DFT results

* B2DyPt3 (space group #191): DFT-PBE (remark: 4f moments left out) largest atomic moment 0.09 μB, magnetisation 0.03 T, size of the spin polarisation at Fermi level 7 %, lead of parallel spins over the best other order 2 meV per magnetic atom
* Cl6Cu5O2 (space group #2): r2SCAN+rVV10 largest atomic moment 0.56 μB, magnetisation 0.00 T
* Cd3MnTe4 (space group #121): r2SCAN+rVV10 largest atomic moment 4.38 μB, magnetisation 0.00 T, lead of parallel spins over the best other order -8 meV per magnetic atom
* CoNa3Ni2O6 (space group #12): r2SCAN+U (remark: the magnetic order is undecided) largest atomic moment 1.45 μB, magnetisation 0.00 T, lead of parallel spins over the best other order -14 meV per magnetic atom
* spinel AlFeNiO4 (space group #74): r2SCAN+U largest atomic moment 4.02 μB, magnetisation 1.17 T, lead of parallel spins over the best other order 2 meV per magnetic atom; vs measured: AlFeNiO4 (spinel, Fd-3m): saturation magnetisation = 0.09 T
* CuO4W (space group #4): DFT (r2SCAN) largest atomic moment 0.67 μB, magnetisation 0.00 T, lead of parallel spins over the best other order -2 meV per magnetic atom; vs measured: CuO4W (P-1): ordered moment = 0.67 μB (for Cu)
* GdLaPt (space group #62): DFT (r2SCAN) largest atomic moment 7.16 μB, magnetisation 0.00 T, size of the spin polarisation at Fermi level 0.0 %, lead of parallel spins over the best other order -33 meV per magnetic atom
* F6HfV (space group #148): DFT (r2SCAN) largest atomic moment 2.26 μB, magnetisation 0.00 T, lead of parallel spins over the best other order -2 meV per magnetic atom
* Mn2FeO6 (space group P21/c): r2SCAN+U largest atomic moment 3.29 μB, magnetisation 0.00 T, lead of parallel spins over the best other order -29 meV per magnetic atom
* Ag2Gd6Pt (space group #189): DFT (r2SCAN) largest atomic moment 7.57 μB, magnetisation 2.32 T, size of the spin polarisation at Fermi level 60 %, lead of parallel spins over the best other order 53 meV per magnetic atom
* K2Na4Ir2O7 (space group C2/m): DFT (r2SCAN) largest atomic moment 1.03 μB, magnetisation 0.00 T, lead of parallel spins over the best other order -157.5 meV per magnetic atom
* F8Ni3 (space group #3): r2SCAN+U largest atomic moment 1.71 μB, magnetisation 0.00 T, lead of parallel spins over the best other order -3 meV per magnetic atom
* LiMnTe2 (space group #156): DFT (r2SCAN) (remark: the magnetic order is undecided) largest atomic moment 4.20 μB, magnetisation 0.39 T, size of the spin polarisation at Fermi level 49 %, lead of parallel spins over the best other order 1 meV per magnetic atom
* CaClMnO2 (space group #12): r2SCAN+U largest atomic moment 3.25 μB, magnetisation 0.00 T, lead of parallel spins over the best other order -57 meV per magnetic atom
* CoF6Hf (space group #148): r2SCAN+U largest atomic moment 2.66 μB, magnetisation 0.00 T, lead of parallel spins over the best other order -1 meV per magnetic atom
* CeRu2P2 (space group I4/mmm): DFT (r2SCAN) (remark: the magnetic order is undecided) largest atomic moment 0.71 μB, magnetisation 0.09 T, size of the spin polarisation at Fermi level 31 %, lead of parallel spins over the best other order 2 meV per magnetic atom
* CrGdRu4Si3 (space group #129): DFT (r2SCAN) largest atomic moment 7.07 μB, magnetisation 0.00 T, size of the spin polarisation at Fermi level 0.0 %, lead of parallel spins over the best other order -26 meV per magnetic atom
* Fe3TiO6 (space group P1): r2SCAN+U (remark: the magnetic order is undecided) largest atomic moment 3.88 μB, magnetisation 0.00 T, lead of parallel spins over the best other order -166 meV per magnetic atom
* F3Ni (space group #150): r2SCAN+U largest atomic moment 1.61 μB, magnetisation 0.26 T, lead of parallel spins over the best other order 3 meV per magnetic atom
* F4K2Pd (space group #139): DFT (r2SCAN) largest atomic moment 1.25 μB, magnetisation 0.00 T, lead of parallel spins over the best other order -368 meV per magnetic atom
* Cl4CrLi2 (space group #65): r2SCAN+rVV10 largest atomic moment 3.43 μB, magnetisation 0.00 T, lead of parallel spins over the best other order -18 meV per magnetic atom
* EuNbO4 (space group #166): DFT (r2SCAN) (remark: the magnetic order is undecided) largest atomic moment 5.98 μB, magnetisation 1.00 T, lead of parallel spins over the best other order 0.0 meV per magnetic atom
* NbVMn (space group Imma): DFT (r2SCAN) largest atomic moment 2.16 μB, magnetisation 0.00 T, size of the spin polarisation at Fermi level 0.0 %
* CuO4Sr2Zn (space group #123): DFT (r2SCAN) largest atomic moment 0.47 μB, magnetisation 0.00 T, lead of parallel spins over the best other order -87 meV per magnetic atom
* Cr2O7Si2 (space group #12): r2SCAN+U largest atomic moment 2.46 μB, magnetisation 0.00 T, lead of parallel spins over the best other order -3 meV per magnetic atom
* AsMn2P (space group #59): DFT (r2SCAN) largest atomic moment 3.42 μB, magnetisation 0.00 T, size of the spin polarisation at Fermi level 0.0 %, lead of parallel spins over the best other order -11 meV per magnetic atom
* Co2CuInTe4 (space group #121): r2SCAN+rVV10 largest atomic moment 2.19 μB, magnetisation 0.00 T, lead of parallel spins over the best other order -170 meV per magnetic atom
* NiMnSe2 (space group Pmma): DFT (r2SCAN) largest atomic moment 4.21 μB, magnetisation 0.00 T, lead of parallel spins over the best other order -94 meV per magnetic atom
* Li5La2Ni2N4 (space group I4/mmm): DFT (r2SCAN) (remark: the magnetic order is undecided) largest atomic moment 0.41 μB, magnetisation 0.06 T, size of the spin polarisation at Fermi level 100 %, lead of parallel spins over the best other order 3 meV per magnetic atom
* CoCr4FeS8 (space group #216): DFT (r2SCAN) largest atomic moment 3.25 μB, magnetisation 0.24 T
* MnYZn (space group #189): DFT (r2SCAN) largest atomic moment 4.12 μB, magnetisation 0.27 T, size of the spin polarisation at Fermi level 21 %, lead of parallel spins over the best other order -75 meV per magnetic atom
* O3V2 (space group #15): r2SCAN+U+rVV10 largest atomic moment 1.47 μB, magnetisation 0.00 T, lead of parallel spins over the best other order -6 meV per magnetic atom; vs measured: ordered moment = 1.2 μB (monoclinic, for V, neutron diffraction)